DD-r²SCANH with spin-orbit coupling gives rhombohedral ordered Mg0.8Zn0.2S (R3m, #160) a theoretical band gap of 4.85 eV.

r2SCAN gives orthorhombic Sc3Fe (Cmcm, #63) a magnetic moment of 0.00 μB/atom.

an independent-particle absorption spectrum (r²SCAN+rVV10, shifted to HSE06's gap) gives tetragonal Mg2HgCdSe4 (I-42m, #121) a theoretical height of the onset of absorption above the band gap of 0.04 eV, a birefringence at 589 nm of 0.035 and a refractive index at 589 nm of 2.71.

r²SCAN, quasi-harmonic to first order gives chalcopyrite CuAlS2 (I-42d) a mean linear thermal expansion at 300 K by r2SCAN of 8.3 10⁻⁶/K, a mean linear thermal expansion from 300 to 1000 K by r2SCAN of 9.4 10⁻⁶/K, a mean Grüneisen parameter at 300 K by r2SCAN of 1.106 and a thermal pressure coefficient at 300 K by r2SCAN of 2.15 MPa/K.

r²SCANh gives La3BiO7 (Cmcm) a static dielectric constant of 21.4.

r2SCAN predicts that tetragonal AgZn2InTe4 (I-4, #82) (temperature: 300) has a lattice thermal conductivity along c at 300 K by the Boltzmann equation in r2SCAN of 3.62 W/(m K) and a rise in the lattice thermal conductivity in r2SCAN at 300 K with one isotope of each element of 0.85 %.

PBEsol predicts that Cu2ZnGeTe4 (I-42m) (wavelength: 250, thickness: 10) (remark: only rough, in a semimetal) has a ratio of the second-greatest to the greatest of the three principal plasma energies of 1.

r2SCAN gives the (105) surface of HoRh2Ge2 (I4/mmm) a work function of 4.05 eV.

r2SCAN predicts that a (001)-oriented surface of tetragonal Sc5CN4 (I4/m, #87) has a work function of 4.15 eV.

HSE06 predicts that erniggliite (Tl2SnAs2S6) has a theoretical least direct gap of 1.80 eV and a theoretical band gap with spin-orbit coupling of 1.64 eV. As measured, it has an optical gap of 1.68 eV (at an unstated temperature, by diffuse reflectance).

r2SCAN predicts that a (010)-oriented surface of monoclinic Rb2Zn3O4 (C2/c, #15) has a surface energy of 0.47 J/m2.

r2SCAN predicts that a (0001)-oriented surface of rhombohedral Na2Sr2Ag15 (R-3m, #166) has a surface energy of 0.74 J/m2.